{"formula": "K2TcI6", "sg": "Fm-3m", "case": "double counting: following, kelvin: 600", "xc": "PBEsol+DMFT at 600 K, paramagnetic", "largest dynamically screened local magnetic moment along a single axis in the paramagnetic phase (DMFT) [μB]": 2.9, "highest DMFT-calculated instantaneous local moment along the quantization axis [μB]": 3.13}
{"formula": "Ag3AuO2", "sg": "R-3m", "xc": "r²SCAN+rVV10", "E_form [eV per atom]": 0.16}
{"formula": "epsilon-FeSi", "xc": "r²SCAN", "remark": "the magnetic order is undecided", "magnetization M [μB per atom]": 0.52, "observed": "FeSi (phase not stated): saturation moment per atom 0.1 μB (5 K, disordered alloy, per Fe atom, magnetisation measurements)"}
{"formula": "KMgAlF6", "sg": "Imma", "xc": "GGA-PBE", "average volume per atom [Å³/atom]": 14.2}
{"formula": "RbZn4SbAs2", "sg": "R-3m", "xc": "r²SCAN", "density ρ [g/cm3]": 5.33, "E_compound − E_competing phases [meV atom⁻¹]": 20, "E_coh [eV per atom]": 2.19}
{"formula": "Ni(OH)2", "sg": "Pmn2_1", "xc": "HSE", "E_form [eV per atom]": -1.19, "observed": "Ni(OH)2 (P-3m1): formation enthalpy -529.7 kJ/mol, or -1.098 eV/atom (298 K)"}
{"formula": "orthorhombic YMnO3", "sg": "Pnma", "xc": "r²SCAN", "density ρ [g/cm3]": 5.64, "E_coh [eV per atom]": 6.20, "observed": "YMnO3 (hexagonal, P63cm): density 5.14 g/cm³ (single crystal)"}
{"formula": "K2SnP2", "sg": "Ibam", "xc": "GGA-PBE", "average volume per atom [Å³/atom]": 32.3}
{"formula": "Co2F3", "sg": "C2/c", "xc": "r²SCAN+U", "remark": "the magnetic order is undecided", "maximum on-site magnetic moment [μB]": 2.62, "volume magnetization μ_0M [T]": 0.00, "energy by which FM order is favored over the best competing order [meV per magnetic atom]": -7}
{"formula": "BaMn4GeSe3", "sg": "Amm2", "xc": "r²SCAN", "maximum on-site magnetic moment [μB]": 3.96, "volume magnetization μ_0M [T]": 0.00, "energy by which FM order is favored over the best competing order [meV per magnetic atom]": -420}
{"formula": "LiSrAs", "sg": "P-6m2", "xc": "r²SCAN+rVV10", "average volume per atom [Å³/atom]": 23.9, "observed": "LiSrAs (Pnma): volume 23.13 Å³/atom (295 K, diffraction)"}
{"formula": "Mg3SiS4Br2", "sg": "Pnma", "xc": "r²SCAN", "density ρ [g/cm3]": 2.97, "E_compound − E_competing phases [meV atom⁻¹]": 17, "E_coh [eV per atom]": 3.85}
{"formula": "CeRu2B2", "sg": "I4/mmm", "xc": "r²SCAN", "E_form [eV per atom]": -0.51}
{"formula": "Rb2Be4SiAs2", "sg": "P2/m", "xc": "r²SCAN+rVV10", "density ρ [g/cm3]": 2.84, "E_compound − E_competing phases [meV atom⁻¹]": 169, "E_coh [eV per atom]": 3.33}
{"formula": "Sc3NiPt3", "sg": "R-3", "xc": "r²SCAN", "average volume per atom [Å³/atom]": 16.9}
{"formula": "chalcopyrite LiInSe2", "sg": "I-42d", "xc": "GGA-PBE", "E_form [eV per atom]": -0.88}
{"formula": "Mg2ZnN2", "sg": "R-3m", "xc": "HSE", "calculated E_g [eV]": 2.45}
{"formula": "double perovskite Sr2FeSbO6", "sg": "P2_1/c", "xc": "GGA-PBE", "average volume per atom [Å³/atom]": 12.9}
{"formula": "MgNiSn", "sg": "F-43m", "xc": "r²SCAN", "bulk elastic modulus [GPa]": 87}
{"formula": "UCm2O5", "sg": "R-3m", "xc": "r²SCAN", "density ρ [g/cm3]": 11.65, "E_coh [eV per atom]": 6.95}
{"formula": "CsTlTiO3", "sg": "P2_1/m", "xc": "HSEsol", "average volume per atom [Å³/atom]": 19.6}
{"formula": "Li2Fe5S8", "sg": "P2", "xc": "r²SCAN", "maximum on-site magnetic moment [μB]": 3.42, "volume magnetization μ_0M [T]": 0.15}
{"formula": "Cr3O4", "sg": "P-1", "xc": "HSE", "E_form [eV per atom]": -2.23, "observed": "Cr3O4 (phase not stated): formation enthalpy -1417.5 kJ/mol (298 K)"}
{"formula": "Gd6PdGa2", "sg": "Immm", "xc": "r²SCAN", "magnetization M [μB per atom]": 0.00}